Benchmark for Ba3Te2O9 (P63/mmc)

### Volume
| source | value | notes |
|---|---|---|
| r2SCAN+rVV10 | 15.05 Å³/atom | calculated |
| r²SCAN | 15.35 Å³/atom | calculated |
| experiment | 15.19 Å³/atom | diffraction |